Calculated properties

Sc₂BiLaO₆ (P3̄m1, no. 164) was studied in MACE-MPA-0 (machine-learned potential) (remark: without LO-TO splitting), where its highest zone-center phonon frequency equals 620 cm⁻¹. B4 ZnO was studied in revPBE+D3(BJ) (remark: without LO-TO splitting), where its highest zone-center phonon frequency equals 547 cm⁻¹. In experiments on ZnO (P63mc), the highest zone-centre phonon is 552 cm⁻¹ (the silent B1 mode, at 10 K, by inelastic neutron scattering, on a single crystal). VTi₇ (P6̄m2, no. 187) was studied in GFN1-xTB (tight binding) (remark: without LO-TO splitting), where its highest zone-center phonon frequency equals 306 cm⁻¹. Within MACE-MPA-0 (machine-learned potential), Sr2BiTaO6 (Amm2) (remark: without LO-TO splitting) is found to have a highest zone-center phonon frequency of 827 cm⁻¹. LiAgCl₂ (R3̄m, no. 166) was studied in PBEsol (remark: without LO-TO splitting), where its highest zone-center phonon frequency equals 275 cm⁻¹. InSc₃N₄ (R3̄m, no. 166) was studied in PBEsol (remark: without LO-TO splitting), where its highest zone-center phonon frequency equals 634 cm⁻¹. TaScO₄ (Pnc2, no. 30) was studied in PBEsol (remark: without LO-TO splitting), where its highest zone-center phonon frequency equals 842 cm⁻¹. InGa3Se2S2 (P3m1) (at 6 GPa) was studied in PBE+D3(BJ) (remark: without LO-TO splitting), where its highest zone-center phonon frequency equals 350 cm⁻¹. Within PBEsol, PtCo (Pm3̄m, no. 221) (remark: without LO-TO splitting) is found to have a highest zone-center phonon frequency of 208 cm⁻¹. Within PBEsol, Al₃GaN₄ (P4̄m2, no. 115) (at 20 GPa) (remark: without LO-TO splitting) is found to have a highest zone-center phonon frequency of 890 cm⁻¹. AlScN₂ (Pna2₁, no. 33) (under biaxial strain of -1.5% in the (100) plane) was studied in PBEsol (remark: without LO-TO splitting), where its highest zone-center phonon frequency equals 744 cm⁻¹. beta-Sn (ε = -2.4% along [110], all other strain components zero) was studied in PBEsol (remark: without LO-TO splitting), where its highest zone-center phonon frequency equals 139 cm⁻¹. Measurements on Sn (β-Sn, I41/amd) find a highest zone-centre phonon of 126.6 cm⁻¹ (Γ5 mode, zero-pressure value of fit to pressure data, Raman spectroscopy). Al₄NiPtRu₂ (P4/mmm, no. 123) was studied in MACE-MPA-0 (machine-learned potential) (remark: without LO-TO splitting), where its highest zone-center phonon frequency equals 373 cm⁻¹. Within r2SCAN, MoCSi (I4mm, no. 107) (remark: without LO-TO splitting) is found to have a highest zone-center phonon frequency of 447 cm⁻¹. BiAuCl₄ (Cmmm, no. 65) was studied in PET-MAD-S 1.6+D3(BJ) (machine-learned potential) (remark: without LO-TO splitting), where its highest zone-center phonon frequency equals 286 cm⁻¹. Within PET-OMAD-S (machine-learned potential), Mo₃WN₄ (P2/m, no. 10) (remark: without LO-TO splitting) is found to have a highest zone-center phonon frequency of 628 cm⁻¹.